Computed values

ordered AgIn<sub>0.5</sub>Ga<sub>0.5</sub>Te<sub>2</sub> in I-4 | HSE06 hybrid DFT | computed smallest direct gap: 1.081 eV [expt.: AgIn0.5Ga0.5Te2 (alloy, I-42d): band gap = 1.16 eV (film, 295 K, optical absorption edge)]